Computed values

## K3Na3(BO3)2 in R-3c
r²SCAN0 results
calculated smallest direct band-gap energy E_g,dir: 4.94 eV
calculated density: 2.49 g/cc
energy relative to the most stable decomposition products: 65 meV per atom

## hexagonal Sc₃Zr₂Sn₃ intermetallic in P6₃/mcm
r2SCAN meta-GGA results
modulus of elasticity in shear: 54 GPa
tensile modulus: 135 GPa

## cubic PdSbAs in P2₁3
r2SCAN meta-GGA results
calculated energy band gap: 0.00 eV

## rhombohedral Ca₇Cd₄As₄Te₅ in R3̄m
r²SCAN+rVV10 results
mean atomic volume: 27.8 Å^3/atom

## V2WCo3GaGe2 in Imm2
r2SCAN meta-GGA results
magnetic moment per atom: 0.00 μB per atom

## tetragonal Ba₂Gd₅Bi₂Te₅ (barium gadolinium bismuth telluride) in I4/mmm, (001) slab
r2SCAN meta-GGA results
surface energy γ: 0.27 J/m²

## orthorhombic La₂Cu₂O₅ (lanthanum copper oxide) in Pbam
r²SCAN+U results
calculated density: 7.17 g/cc
energy relative to the most stable decomposition products: 18 meV per atom

## monoclinic Si₁₇O₆N₁₄ in P2₁
r2SCAN meta-GGA results
magnetic moment per atom: 0.00 μB per atom

## CsBa6HfRu4O18 in R3m
HSE06 hybrid DFT results
calculated energy band gap: 1.60 eV

## tetragonal PbSnSe₂ (lead tin selenide) in P4mm
vdW-DF3-opt2 results
mean atomic volume: 28.4 Å^3/atom

## trigonal Ba₂Sr₄Cd₃Mo₃O₁₈ in P3̄
r²SCAN+rVV10 results
magnetic moment per atom: 0.00 μB per atom

## monoclinic PtRuP₈F₂₄ in C2, (101̄) slab
r²SCAN+rVV10 results
remark: perhaps lowered by a distortion
surface energy γ: 0.11 J/m²

## triclinic Sr₈Sn₇AsO₂₄ in P1
r²SCANh results
calculated density: 6.34 g/cc
energy relative to the most stable decomposition products: 56 meV per atom

## tetragonal CsLiTiAs₂ (cesium lithium titanium arsenide) in I4̄m2
the study of doping limits (r²SCAN+rVV10, against HSE06's band edges) results
p-type pinning energy relative to the VBM: 0.29 eV
n-type Fermi-level pinning position below the conduction band edge: -0.13 eV

## NH4Cd2F5 in Pmmn
r²SCAN+rVV10 results
calculated energy band gap: 4.31 eV

## triclinic Nb₂Se₉ (niobium selenide) in P1̄
r²SCAN+rVV10 results
modulus of elasticity in shear: 12 GPa
tensile modulus: 30 GPa

## rock-salt HfN in Fm-3m, compare: structure
DFT-LDA results
volume in the local-density approximation: 11.15 Å^3/atom
E_form calculated within the LDA: -2.106 eV atom⁻¹
measured: volume 11.53 Å³/atom (diffraction), formation enthalpy -88.24 kcal/mol (cubic)

## B2 LaZn, (321) slab
r2SCAN meta-GGA results
work function φ: 2.93 eV

## Ba3Fe2O5Br2 in I213
r²SCAN+U+rVV10 results
magnetic moment per atom: 0.00 μB per atom

## monoclinic MgFeGe₂O₆ in C2/c
r²SCAN+U results
magnetic moment per atom: 0.00 μB per atom

## rhombohedral ScTi₂VO₆ (scandium titanium vanadium oxide) in R3̄
r2SCAN meta-GGA results
formation energy per atom: -3.23 eV atom⁻¹

## triclinic AgGaSi₃H₂Br₂Cl in P1̄
r2SCAN meta-GGA results
mean atomic volume: 22.2 Å^3/atom

## cubic B₂O₃ in Ia3̄
r2SCAN meta-GGA results
formation energy per atom: -2.44 eV atom⁻¹
measured: B2O3 (amorphous): formation enthalpy -297.6 kcal/mol (298 K, glass)

## orthorhombic Ti₂BiO (titanium bismuth oxide) in Cmmm
r2SCAN meta-GGA results
modulus of elasticity in shear: 19 GPa
tensile modulus: 52 GPa

## α-Zr in P6₃/mmc
r2SCAN meta-GGA results
modulus of elasticity in shear: 41 GPa
tensile modulus: 108 GPa
measured: shear modulus 34.8 GPa, Young's modulus 94.5 GPa (hexagonal, 298 K)

## orthorhombic Sc₃W₂Si₄ (scandium tungsten silicide) in Pnma
r2SCAN meta-GGA results
calculated density: 6.96 g/cc
energy relative to the most stable decomposition products: 45 meV per atom
cohesive energy: 5.83 eV atom⁻¹
N(E_F): 0.55 per eV per atom

## monoclinic Sr₄ON in P2/m
r2SCAN meta-GGA results
modulus of elasticity in shear: 14 GPa
tensile modulus: 37 GPa

## trigonal MoTeSe in P3̄m1
a fit to the RPA's screening (on r²SCAN's bands) results
screening parameter μ: 1.32 Å⁻¹

## trigonal Dy₅Mo(BO₃)₆ in P3̄
r2SCAN meta-GGA results
remark: 4f moments left out
energy gain of the FM state over the most stable alternative spin configuration: -3 meV per magnetic atom

## alpha-Na₃PO₄ in P4̄2₁c
r2SCAN meta-GGA results
calculated density: 2.68 g/cc
energy relative to the most stable decomposition products: 33 meV per atom
cohesive energy: 4.59 eV atom⁻¹
measured: cohesive energy 3550.7 kJ/mol (298 K)

## orthorhombic W₇Tc₅Zn₂Si₂₂ (tungsten technetium zinc silicide) in Cmmm
GGA-PBEsol results
calculated density: 8.86 g/cc
energy relative to the most stable decomposition products: 12 meV per atom
N(E_F): 0.16 per eV per atom

## tetragonal Na₃Al₁₄Ge₂ (sodium aluminum germanide) in I4/mmm
r²SCAN+rVV10 results
magnetic moment per atom: 0.00 μB per atom